Crystal; Symmetry; System; Functional; Remark; Result; measured
Pd2Ni7Sn3; P3m1; -; PET-OMat-S (machine-learned potential); -; "elastic constant C11 240.2 GPa; elastic constant C12 133.5 GPa; elastic constant C13 103.3 GPa; elastic constant C33 240.4 GPa; elastic constant C44 16.65 GPa"; -
Sb2CuSn; Fm-3m; -; DFT (PBE); doubtful: the cell is unstable against strain in DFT; "elastic constant C11 49.60 GPa; elastic constant C12 59.06 GPa; elastic constant C44 -34.96 GPa"; -
ZrSiC2; R3m; -; DFT (PBEsol); doubtful: the cell is unstable against strain in DFT; "elastic constant C11 282.7 GPa; elastic constant C12 93.00 GPa; elastic constant C13 96.58 GPa; elastic constant C33 362.6 GPa; elastic constant C44 -18.19 GPa"; -
Au2PbHfO4; P-3m1; -; MACE-MPA-0 (machine-learned potential); -; "elastic constant C11 149.6 GPa; elastic constant C12 74.92 GPa; elastic constant C13 99.42 GPa; elastic constant C33 161.3 GPa; elastic constant C44 -16.60 GPa"; -
GeO; P4/nmm; -; optB88-vdW; doubtful: the cell is unstable against strain in DFT; "elastic constant C11 97.52 GPa; elastic constant C12 116.9 GPa; elastic constant C13 19.27 GPa; elastic constant C33 49.33 GPa; elastic constant C44 28.86 GPa"; -
GeSn4C5; R3m; -; PET-OMAD-S (machine-learned potential); -; "elastic constant C11 131.9 GPa; elastic constant C12 107.8 GPa; elastic constant C13 25.71 GPa; elastic constant C33 142.2 GPa; elastic constant C44 -43.27 GPa"; -
HfGeO4; P-4m2; -; MACE-MPA-0 (machine-learned potential); -; "elastic constant C11 271.9 GPa; elastic constant C12 268.9 GPa; elastic constant C13 64.12 GPa; elastic constant C33 163.2 GPa; elastic constant C44 -306.4 GPa"; -
bcc Ru; -; -; DFT (PBEsol); doubtful: the cell is unstable against strain in DFT; "elastic constant C11 63.38 GPa; elastic constant C12 447.1 GPa; elastic constant C44 190.9 GPa"; -
Sn2AuIn; Fm-3m; -; PET-OMat-S (machine-learned potential); -; "elastic constant C11 42.71 GPa; elastic constant C12 57.93 GPa; elastic constant C44 -49.80 GPa"; -
NaBiTi2O6; P4mm; -; DFT-LDA; -; "elastic constant C11 273.8 GPa; elastic constant C12 85.31 GPa; elastic constant C13 90.66 GPa; elastic constant C33 106.4 GPa; elastic constant C44 9.46 GPa"; -
AuZn2; Fm-3m; -; PET-MAD-S 1.6 (machine-learned potential); -; "elastic constant C11 82.56 GPa; elastic constant C12 81.75 GPa; elastic constant C44 -6.33 GPa"; -
ScGa3C3; P-6m2; -; PET-OMat-S (machine-learned potential); -; "elastic constant C11 232.4 GPa; elastic constant C12 102.9 GPa; elastic constant C13 38.11 GPa; elastic constant C33 171.9 GPa; elastic constant C44 -1.18 GPa"; -
La5LuO9; P3m1; -; MACE-MPA-0+D3(BJ) (machine-learned potential); -; "elastic constant C11 182.9 GPa; elastic constant C12 136.0 GPa; elastic constant C13 83.28 GPa; elastic constant C33 135.6 GPa; elastic constant C44 61.60 GPa"; -
InBP2; P-6m2; -; DFT-LDA; doubtful: the cell is unstable against strain in DFT; "elastic constant C11 139.1 GPa; elastic constant C12 138.6 GPa; elastic constant C13 15.89 GPa; elastic constant C33 17.23 GPa; elastic constant C44 4.95 GPa"; -
GeZrN2; P-6m2; -; PET-OMAD-S (machine-learned potential); -; "elastic constant C11 73.77 GPa; elastic constant C12 285.8 GPa; elastic constant C13 39.64 GPa; elastic constant C33 275.4 GPa; elastic constant C44 44.47 GPa"; -
NaClF2; R-3m; -; PET-MAD-S 1.6 (machine-learned potential); doubtful: the cell is unstable against strain in DFT; "elastic constant C11 -34.62 GPa; elastic constant C12 69.62 GPa; elastic constant C13 23.00 GPa; elastic constant C33 134.5 GPa; elastic constant C44 -33.96 GPa"; -
InGa4YN6; P3m1; -; MACE-MPA-0 (machine-learned potential); -; "elastic constant C11 194.9 GPa; elastic constant C12 69.21 GPa; elastic constant C13 70.26 GPa; elastic constant C33 237.8 GPa; elastic constant C44 -168.4 GPa"; -
α-PbO; -; -; rev-vdW-DF2; -; "elastic constant C11 64.86 GPa; elastic constant C12 64.85 GPa; elastic constant C13 15.38 GPa; elastic constant C33 19.03 GPa; elastic constant C44 16.71 GPa"; -
PbHgS2; P-4m2; -; r2SCAN meta-GGA; doubtful: the cell is unstable against strain in DFT; "elastic constant C11 58.29 GPa; elastic constant C12 35.10 GPa; elastic constant C13 44.24 GPa; elastic constant C33 56.25 GPa; elastic constant C44 -61.72 GPa"; -
Au; Im-3m; -; PET-MAD-S 1.6 (machine-learned potential); -; "elastic constant C11 107.0 GPa; elastic constant C12 124.8 GPa; elastic constant C44 51.37 GPa"; -
Mo3RuCo2Si3; P3m1; -; PET-OMat-S (machine-learned potential); -; "elastic constant C11 261.2 GPa; elastic constant C12 155.1 GPa; elastic constant C13 145.1 GPa; elastic constant C33 286.1 GPa; elastic constant C44 -40.25 GPa"; -
PtCu2; Fm-3m; -; PET-OMAD-S (machine-learned potential); -; "elastic constant C11 129.4 GPa; elastic constant C12 145.0 GPa; elastic constant C44 -7.37 GPa"; -
InS; P63/mmc; on the lattice of InSe; DFT-LDA; -; "elastic constant C11 60.16 GPa; elastic constant C12 12.31 GPa; elastic constant C13 0.65 GPa; elastic constant C33 -0.72 GPa; elastic constant C44 4.67 GPa"; -
CsCl-type AuZn; -; -; SevenNet-l3i5 (machine-learned potential); -; "elastic constant C11 116.3 GPa; elastic constant C12 126.4 GPa; elastic constant C44 9.25 GPa"; C11 = 147.4 GPa (single crystal, experiment), C12 = 133.9 GPa (single crystal, experiment), C44 = 54.52 GPa (single crystal, ultrasonic pulse echo)
WMoCuAl5; P4/mmm; -; SevenNet-l3i5 (machine-learned potential); -; "elastic constant C11 167.4 GPa; elastic constant C12 176.6 GPa; elastic constant C13 113.2 GPa; elastic constant C33 228.6 GPa; elastic constant C44 62.29 GPa"; -
Pd2ZnBi; Fm-3m; on the lattice of Pd2AgBi; PET-OMAD-S (machine-learned potential); -; "elastic constant C11 115.1 GPa; elastic constant C12 102.9 GPa; elastic constant C44 -23.46 GPa"; -
Cd; I4/mmm; -; PET-OMat-S (machine-learned potential); -; "elastic constant C11 32.06 GPa; elastic constant C12 35.77 GPa; elastic constant C13 28.20 GPa; elastic constant C33 84.75 GPa; elastic constant C44 17.18 GPa"; -
fluorite IrO2; Fm-3m; -; DFT (PBE); doubtful: the cell is unstable against strain in DFT; "elastic constant C11 475.7 GPa; elastic constant C12 185.8 GPa; elastic constant C44 -17.51 GPa"; -
SnZn3O4; P3m1; -; MACE-MPA-0 (machine-learned potential); -; "elastic constant C11 139.1 GPa; elastic constant C12 74.85 GPa; elastic constant C13 50.03 GPa; elastic constant C33 152.3 GPa; elastic constant C44 -27.12 GPa"; -
NbWCO; P3m1; -; PET-OMAD-S (machine-learned potential); -; "elastic constant C11 240.3 GPa; elastic constant C12 177.6 GPa; elastic constant C13 226.7 GPa; elastic constant C33 472.0 GPa; elastic constant C44 18.48 GPa"; -
Ag; Im-3m; -; CHGNet 0.3.0 (machine-learned potential); -; "elastic constant C11 63.71 GPa; elastic constant C12 88.10 GPa; elastic constant C44 29.60 GPa"; -
SbAl2P3; P3m1; -; MACE-MPA-0 (machine-learned potential); doubtful: the cell is unstable against strain in DFT; "elastic constant C11 101.3 GPa; elastic constant C12 55.64 GPa; elastic constant C13 27.52 GPa; elastic constant C33 39.61 GPa; elastic constant C44 -34.74 GPa"; -